Simulation summary

PBEsol predicts that AgNiIn2Bi2 in F222 has a lowest q = 0 optical phonon frequency ν_opt (minus sign if imaginary) of 28.01 cm^-1.
PET-OMAD-S (machine-learned potential) gives 2H-silicon carbide (+2.4% shear deformation between [11-20] and [1-100]) (remark: without LO-TO splitting) an ω_max(Γ) of 841 cm^-1. In the lab, unstrained SiC (3-layer polytype, F-43m) shows a highest zone-centre phonon of 795 cm⁻¹ (Raman).